Simulation summary

AgAuF6 in #149, S-for-F substitution, 1 in every 18 substituted by HSE06 -> calculated widest gap near the Fermi level 1.722 eV, calculated gap between filled and empty levels 1.722 eV, net spin moment of the cell 1 μB, largest spin moment on one atom 0.680 μB
In2S3 in R-3c, Te substituting for S, 1 in 24 by HISS -> calculated widest gap near the Fermi level 1.644 eV, calculated gap between filled and empty levels 1.644 eV; vs observed: undoped In2S3 (I41/amd): band gap 2.12 eV (powder, optical characterisation)
In2Ba3O5Se in #123, neutral interstitial Ba, simulation box of 33 atoms by HSE06 -> calculated widest gap near the Fermi level 1.543 eV, calculated gap between filled and empty levels 0.774 eV
Ag2S2O7 in #2, Se-for-O substitution (site 4 of 7), 3.57% Se substitution by HSE06 -> calculated widest gap near the Fermi level 3.375 eV, calculated gap between filled and empty levels 3.375 eV
VMgO3 in #63, Nb-for-vanadium substitution, 1 in every 8 substituted by HSE06 (remark: doubtful) -> calculated widest gap near the Fermi level 2.098 eV
Ca3Li4Si2N6 in #12, neutral N vacancy (4-fold site), simulation box of 30 atoms by HSE06 -> calculated widest gap near the Fermi level 1.609 eV, calculated gap between filled and empty levels 0.845 eV, net spin moment of the cell 1 μB, largest spin moment on one atom 0.072 μB
HgZnS2 in Pm, neutral S interstitial, 24-atom cell by HSE06 -> calculated widest gap near the Fermi level 1.411 eV, calculated gap between filled and empty levels 1.411 eV
tetragonal TiSrO3 in #140, Ge-for-Ti substitution, 1 in every 8 substituted by r2SCAN+rVV10 -> calculated widest gap near the Fermi level 2.373 eV, calculated gap between filled and empty levels 2.373 eV; vs observed: undoped TiSrO3 (I4/mcm): band gap 3.2 eV (single crystal, 4.2 K, spectroscopic ellipsometry)
In2B5N7 in #8, Ga-for-B substitution (site 4 of 5), 1 in every 15 substituted by HSE06 -> calculated widest gap near the Fermi level 1.775 eV, calculated gap between filled and empty levels 1.775 eV
chalcopyrite AlAgTe2, vanadium-for-Al substitution, 1 in every 8 substituted by LDA -> calculated widest gap near the Fermi level 0.341 eV, calculated gap between filled and empty levels 0.341 eV; vs observed: undoped AlAgTe2 (chalcopyrite, I-42d): band gap 2.27 eV (300 K)
K2TlInO4 in P2/m by LDA -> calculated widest gap near the Fermi level 1.218 eV, calculated gap between filled and empty levels 1.218 eV
Y4Ba3O9 in #146 by HSE06 -> calculated widest gap near the Fermi level 4.857 eV, calculated gap between filled and empty levels 4.857 eV; vs observed: band gap 5.59 eV (powder, diffuse reflectance)